crystal, space group, case, theory, remark, result, experiment
NbTaAl6, C2/m, -1% biaxial strain in the (001) plane, PET-OMat-S (machine-learned potential), -, volume 15.8 Å³ per atom, -
VOCl3, "P4_2/mnm, no. 136", 1.5 GPa, rev-vdW-DF2, -, mean electron mass 1.45 electron masses, -
Al4C2TeSe, "R3m, no. 160", -, PET-OMAD-S (machine-learned potential), -, energy of formation -0.10 eV per atom, -
Hg2AuBi, "F-43m, no. 216", 3 GPa, DFT-r2SCAN, -, density of states within about 0.2 eV of the Fermi level 0.485 states/eV per atom; mean Fermi velocity 8.426 10⁵ m/s, -
LiAgClBr, "P4/mmm, no. 123", "biaxial ε_∥ = -2.4%, (100) plane", PBE0@PBE, -, calculated smallest direct gap 5.042 eV, -
VHfSSe3, "P3m1, no. 156", moments aligned ferromagnetically, vdW-DF-cx, -, density of states within about 0.4 eV of the Fermi level 0.424 states/eV per atom; spin polarisation near the Fermi level 61.74 %; largest spin moment on one atom 1.292 μB, -
L12 Ni3Pt, -, -, DFT-PBEsol, -, density 13.18 g/cm³; mean distance to the nearest neighbour 2.548 Å; lattice constant a 3.603 Å; mean distance from the Ni site to its 12 nearest neighbours 2.548 Å, a = 3.67 Å (cP4)
ordered Sn1.5Ge1.5N4, "P-6, no. 174", "biaxial ε_∥ = +3%, (0001) plane", DFT-PBE, -, volume 15.4 Å³ per atom, -
GdFeAl, "Amm2, no. 38", -, PBE+U, -, largest spin moment on one atom 7.100 μB, -
wurtzite gallium nitride, -, "biaxial ε_∥ = -0.75%, (0001) plane", GFN1-xTB (tight binding), -, "energy relative to the unstrained cell 0.992 meV/atom; mean in-plane stress, positive in tension -1.650 GPa", -
ordered Ga0.5Al0.5Ni, "Fm-3m, no. 225", -, revPBE, -, density of states within about 0.2 eV of the Fermi level 0.443 states/eV per atom; mean Fermi velocity 6.974 10⁵ m/s, -
PtZrS4, -, "atomically thin sheet, using the HfZrS4 cell parameters", DFT (LDA), -, electron affinity 5.25 eV, -
SiC (silicon carbide), "Iba2, no. 45", -, DFT-HSE06, -, calculated band gap 1.54 eV, "SiC (6-layer polytype, P63mc): band gap = 3.02 eV (an indirect gap, less the exciton's binding energy, at 4.2 K, by photoluminescence)"
LiMg6InO8, P4/mmm, -, PET-OMat-S+D3(BJ) (machine-learned potential), -, bulk modulus 154 GPa, -
mullite-type Bi2Al4O9, -, "-2.25% biaxial strain in (001), no Poisson relaxation", DFT-PBEsol, -, "hole mass (harmonic mean over directions) 1.764 m_e; mean in-plane stress, positive in tension -6.872 GPa", -
rock-salt YSb, Fm-3m, -, DFT-PBE, -, volume 29.9 Å³ per atom, volume = 29.28 Å³/atom (diffraction)
NaAuBr3, "C2/m, no. 12", -, DFT-HSE06, -, calculated smallest direct gap 0.847 eV, -
wurtzite copper(I) chloride, -, "biaxial ε_∥ = -3%, (0001) plane", PET-OMat-S (machine-learned potential), -, volume 19.2 Å³ per atom, unstrained CuCl (P63mc): volume = 21.25 Å³/atom (diffraction)
Mg2CdPbO4, "P4mm, no. 99", -, rev-vdW-DF2, -, density 5.865 g/cm³; mean distance to the nearest neighbour 2.103 Å; lattice constant a 4.001 Å; lattice constant c 7.643 Å; mean distance from the Pb site to its 4 nearest neighbours 2.329 Å, -
Ba2SrTi3O9, "P4/mmm, no. 123", -, PBE0, -, calculated band gap 3.88 eV, -
ZrNb5, "P2/m, no. 10", -, DFT-PBE, -, lowest optical phonon at the zone centre (negative if imaginary) 57.59 cm⁻¹, -
Ge2V2Te5, "P-3m1, no. 164", "biaxial ε_∥ = -1%, (0001) plane", rVV10, -, strain normal to the (0001) plane 0.936 %, -
ScInN2, R-3m, -, GW (G0W0 from PBEsol), -, calculated band gap 2.98 eV, -
NiHfO3, "R3c, no. 161", -, mBJ, doubtful, hole mass (harmonic mean over directions) 4.978 m_e, -